Calculated properties

PtPb2 (I4/mmm) by PBE+D3(BJ) (remark: doubtful) → mass density 13.98 g cm⁻³
LaScAl2O6 (Imm2) by r²SCAN → mass density 5.398 g cm⁻³, mean nearest-neighbour distance 1.961 Å, cell length a 5.300 Å, length of lattice vector b 7.414 Å, c lattice constant 5.227 Å, average nearest-neighbor distance at the 5-coordinate Sc site 2.177 Å
CdMn2ZnSe4 (Pm) by PBE (remark: not the ground state) → mass density 4.783 g cm⁻³, mean nearest-neighbour distance 2.539 Å, cell length a 7.246 Å, length of lattice vector b 4.201 Å, c lattice constant 7.312 Å, lattice angle β of the conventional cell 109.7 degrees
antifluorite lithium telluride by PBE → mass density 3.399 g cm⁻³, mean nearest-neighbour distance 2.821 Å, cell length a 6.515 Å, average nearest-neighbor distance at the 8-coordinate Te site 2.821 Å [lab value: density = 3.39 g/cm³ (fluorite, X-ray), a = 6.504 Å (antifluorite)]
4H-zinc sulfide, starting from the P63mc structure by PBEsol → mass density 4.216 g cm⁻³, mean nearest-neighbour distance 2.318 Å, cell length a 3.783 Å, c lattice constant 12.39 Å, closest interatomic contact involving zinc 2.317 Å [lab value: a = 3.82, c = 12.48 Å (4H); ZnS (β, hexagonal 6mm, P63mc): density = 4.1 g/cm³ (single crystal)]
CoPd3Si8 (Pmmm) by PBEsol → mass density 5.615 g cm⁻³, mean nearest-neighbour distance 2.377 Å, cell length a 3.902 Å, length of lattice vector b 5.770 Å, c lattice constant 7.919 Å, average nearest-neighbor distance at the 8-coordinate Pd site 2.479 Å
CSi2O6 (C222) by PBEsol → mass density 2.583 g cm⁻³, mean nearest-neighbour distance 1.486 Å, cell length a 4.907 Å, length of lattice vector b 8.160 Å, c lattice constant 5.273 Å, average nearest-neighbor distance at the 4-coordinate C site 1.377 Å
InNbTe4 (Imma) by r²SCAN → mass density 6.161 g cm⁻³, mean nearest-neighbour distance 2.836 Å, cell length a 7.490 Å, length of lattice vector b 8.560 Å, c lattice constant 12.07 Å, average nearest-neighbor distance at the 6-coordinate In site 2.988 Å
Al2SeS (R3m) by PBE+D3(BJ) → mass density 2.983 g cm⁻³, mean nearest-neighbour distance 2.385 Å, cell length a 3.641 Å, average nearest-neighbor distance at the 4-coordinate Al site 2.431 Å
PrBC (I4mm) by PBEsol → mass density 6.019 g cm⁻³, mean nearest-neighbour distance 1.761 Å, cell length a 3.745 Å, c lattice constant 6.442 Å, average nearest-neighbor distance at the 10-coordinate Pr site 2.696 Å
Hf2SnSiO8 (Imm2) by PBEsol → mass density 7.827 g cm⁻³, mean nearest-neighbour distance 1.908 Å, cell length a 6.542 Å, length of lattice vector b 6.641 Å, c lattice constant 6.170 Å, average nearest-neighbor distance at the 6-coordinate Hf site 2.066 Å
Ti4C3N (Pm-3m), +3% strain applied along the [001] axis by PBEsol → mass density 5.056 g cm⁻³, mean nearest-neighbour distance 2.123 Å, minimum first-shell coordination distance d_min of C 2.123 Å, longest C–neighbour distance in the first coordination sphere 2.199 Å, average transverse strain -0.516 %
Ag2ZnSiS4 (P-3m1) by PBE+D3(BJ) → mass density 4.825 g cm⁻³, mean nearest-neighbour distance 2.345 Å, cell length a 3.443 Å, c lattice constant 14.67 Å, mean first-shell distance at the S site 2.378 Å [lab value: Ag2ZnSiS4 (monoclinic, Pc): density = 4.366 g/cm³ (calculated from X-ray cell)]
InAl (Cmmm) by PBEsol → mass density 5.465 g cm⁻³, mean nearest-neighbour distance 3.045 Å, cell length a 3.045 Å, length of lattice vector b 5.315 Å, c lattice constant 5.323 Å, average nearest-neighbor distance at the 10-coordinate In site 3.061 Å
Ag3IBr2 (P-3m1) by PBE → mass density 6.412 g cm⁻³, mean nearest-neighbour distance 2.960 Å, cell length a 4.225 Å, c lattice constant 10.22 Å, average nearest-neighbor distance at the 6-coordinate I site 3.029 Å
HgMgSe2 (P6_3mc) by PBEsol → mass density 5.762 g cm⁻³, mean nearest-neighbour distance 2.601 Å, cell length a 4.287 Å, c lattice constant 13.87 Å, average nearest-neighbor distance at the 4-coordinate Mg site 2.585 Å
lanthanum tantalate (LaTaO4) (P-4m2) by LDA → mass density 8.845 g cm⁻³, mean nearest-neighbour distance 2.151 Å, cell length a 3.581 Å, c lattice constant 5.619 Å, average nearest-neighbor distance at the 8-coordinate La site 2.430 Å
WTeO6 (P4cc) by r²SCAN → mass density 6.473 g cm⁻³, mean nearest-neighbour distance 1.862 Å, cell length a 5.234 Å, c lattice constant 7.630 Å, average nearest-neighbor distance at the 5-coordinate Te site 1.891 Å
VNb2CN2 (P-6m2) by PBEsol → mass density 7.567 g cm⁻³, mean nearest-neighbour distance 2.150 Å, cell length a 2.902 Å, c lattice constant 8.328 Å, average nearest-neighbor distance at the 6-coordinate V site 2.100 Å
TiTa (P4/mmm) by PBE → mass density 10.61 g cm⁻³, mean nearest-neighbour distance 2.799 Å, cell length a 2.799 Å, c lattice constant 4.572 Å, average nearest-neighbor distance at the 12-coordinate Ti site 2.949 Å
PbSi5Ge6 (Pmm2) by PBEsol → mass density 4.801 g cm⁻³, mean nearest-neighbour distance 2.418 Å, cell length a 3.984 Å, length of lattice vector b 12.02 Å, c lattice constant 5.661 Å, average nearest-neighbor distance at the 4-coordinate Pb site 2.655 Å
Zr2CuZnSi4 (P-4m2) by PBEsol → mass density 5.758 g cm⁻³, mean nearest-neighbour distance 2.567 Å, cell length a 3.681 Å, c lattice constant 9.016 Å, average nearest-neighbor distance at the 12-coordinate Zr site 2.843 Å
GeNiSi (F-43m), under biaxial strain of +2% in the (001) plane by PBEsol → mass density 6.141 g cm⁻³, mean nearest-neighbour distance 2.411 Å, minimum first-shell coordination distance d_min of Ge 2.411 Å, longest Ge–neighbour distance in the first coordination sphere 2.411 Å, strain perpendicular to the (001) plane -2.459 %
RuCu2Al (Fm-3m) by PBEsol → mass density 8.435 g cm⁻³, mean nearest-neighbour distance 2.536 Å, cell length a 5.857 Å, average nearest-neighbor distance at the 8-coordinate Ru site 2.536 Å
ScGa3C3 (P-6m2) by r²SCAN → mass density 4.937 g cm⁻³, mean nearest-neighbour distance 2.019 Å, cell length a 3.440 Å, c lattice constant 9.524 Å, mean first-shell distance at the Ga site 2.061 Å
chalcopyrite silver indium selenide (I-42d) by PBEsol → mass density 5.787 g cm⁻³, mean nearest-neighbour distance 2.607 Å, cell length a 6.063 Å, c lattice constant 11.88 Å, average nearest-neighbor distance at the 4-coordinate Ag site 2.607 Å [lab value: density = 5.81 g/cm³ (chalcopyrite, X-ray), a = 6.102, c = 11.69 Å (chalcopyrite, 298 K)]
SrCdO2 (R-3m) by LDA → mass density 6.769 g cm⁻³, mean nearest-neighbour distance 2.403 Å, cell length a 3.485 Å, c lattice constant 16.24 Å, average nearest-neighbor distance at the 6-coordinate Cd site 2.380 Å
Hg2ZnN2 (I4/mmm) by PBEsol → mass density 10.73 g cm⁻³, mean nearest-neighbour distance 2.086 Å, cell length a 3.434 Å, c lattice constant 12.98 Å, average nearest-neighbor distance at the 5-coordinate Hg site 2.470 Å
silver tetrafluoroborate (AgBF4) (Cmcm) by PBE → mass density 3.683 g cm⁻³, mean nearest-neighbour distance 1.606 Å, cell length a 7.218 Å, length of lattice vector b 6.596 Å, c lattice constant 7.375 Å, average nearest-neighbor distance at the 8-coordinate Ag site 2.647 Å
niobium arsenide (NbAs) (I4_1md) by PBEsol → mass density 8.120 g cm⁻³, mean nearest-neighbour distance 2.604 Å, cell length a 3.442 Å, c lattice constant 11.59 Å, average nearest-neighbor distance at the 6-coordinate As site 2.608 Å [lab value: density = 7.93 g/cm³ (tetragonal), a = 3.452, c = 11.68 Å (diffraction)]
LaMg2B (P6222) by PBE → mass density 3.767 g cm⁻³, mean nearest-neighbour distance 2.550 Å, cell length a 6.071 Å, c lattice constant 8.217 Å, average nearest-neighbor distance at the 2-coordinate Mg site 2.299 Å
InYAl2N4 (P-42m) by PBEsol → mass density 4.899 g cm⁻³, mean nearest-neighbour distance 1.997 Å, cell length a 4.676 Å, c lattice constant 4.863 Å, average nearest-neighbor distance at the 4-coordinate Y site 2.199 Å